Computed values

| Compound | Symmetry | Functional | Volume per atom [Å3/atom] | observed |
|---|---|---|---|---|
| La₂BiInN₂ | No. 160 | HSE06 | 25 | - |
| Mo₄PtGaN₂ | No. 10 | r2SCAN | 13 | - |
| Co₂Ni₃P₃ | No. 139 | r2SCAN | 12 | - |
| Ti₂TaCN₂ | No. 139 | r2SCAN | 10 | - |
| ZnBe₂S₃ | No. 144 | r2SCAN | 16 | - |
| SrNb₃Br₉ | No. 2 | r2SCAN | 31 | - |
| high-temperature monoclinic bismuth phosphate | - | r2SCAN+D4 | 13 | volume 13.44 Å³/atom (diffraction) |
| η-carbide W₃Ni₃C | - | r2SCAN | 12 | - |
| MgInGaS₄ | No. 91 | r2SCAN | 21 | - |
| CsSc₃O₅ | No. 63 | r2SCAN | 16 | - |
| ordered K₀.₅Na₀.₅AlTeS | No. 15 | r2SCAN+rVV10 | 29 | - |
| SrZn₃Al₂ | No. 62 | r2SCAN | 20 | - |
| MgAl₂ON₂HF | No. 164 | r2SCAN+rVV10 | 10 | - |
| BaLaF5 | C2/c | r2SCAN+U | 17 | - |
| Ag23CdTcSb7O32 | C2 | r2SCAN | 14 | - |
| copper(I) selenide | No. 96 | PBEsol | 16 | Cu2Se (F-43m): volume 16.60 Å³/atom (diffraction) |